Computed values

crystal	space group	system	theory	remark	result	measured
Al₂VO₄	Pnma	-	r²SCAN+U	-	bulk elastic modulus 166 GPa	-
Mg₂ScO₂(BO₃)	P2/m	(001) surface	r²SCAN	a learned potential puts a cut that couldn't be used 0.62 J/m² lower	semi-local DFT electron affinity (EA) 1.23 eV; depth of the valence band maximum below the vacuum level in semilocal DFT 5.13 eV	-
NaTlCd₂Te₄	I-42m	-	r²SCAN+rVV10	-	mean atomic volume 37 A^3/atom	-
BaAuSi(210) surface	P2₁3	-	r²SCAN	-	work function 3.0 eV	-
chalcopyrite CuBS₂	-	-	B3LYP	-	calculated Eg^dir 3.40 eV; density ρ 3.89 g cm⁻³; energy relative to the most stable decomposition products 63 meV atom⁻¹	optical gap = 3.61 eV (at an unstated temperature, by diffuse reflectance, on a powder)
Li₃Ni₆Cu₃Si₄	F-43m	-	r²SCAN	-	bulk elastic modulus 164 GPa	-
Zn₇TlInGe₇As₁₆	P1	-	HSE06	-	energy relative to the most stable decomposition products 19 meV atom⁻¹	-
BSCl	Pnma	-	optB86b-vdW	-	formation energy -0.8 eV atom⁻¹	-
In4Se5	Pbcm	-	r²SCAN+rVV10	-	shear modulus G 10 GPa; Young modulus 25 GPa	-
Sr₂CdAs₂	Cmc2₁	-	r²SCAN+rVV10	-	formation energy -1.2 eV atom⁻¹	-
MnFeNi₄Rh₂	P4/mmm	-	r²SCAN	-	shear modulus G 91 GPa; Young modulus 238 GPa	-
Nb₂S₃	P6₃22	-	r²SCAN	-	maximum on-site magnetic moment 1.11 μB; saturation magnetic polarisation Js 0.00 T; lowest energy among non-FM spin configurations, referenced to FM -19 meV per magnetic atom	-
ordered Hg₀.₅Cd₀.₅BeTe₂	I-4	-	DD-RSH-CAM with spin-orbit coupling	-	calculated bandgap energy 2.0 eV	-
Y₂ZnSe₄(111) surface	Fd-3m	-	r²SCAN+rVV10	-	specific surface energy 0.7 J/m²	-
Mg₈PtMo₁₅O₅₆	P1	-	HSE06	the magnetic order is undecided	maximum on-site magnetic moment 0.68 μB; saturation magnetic polarisation Js 0.00 T	-
Ni₃PtGa₃Al	R3	-	r²SCAN	-	bulk elastic modulus 172 GPa	-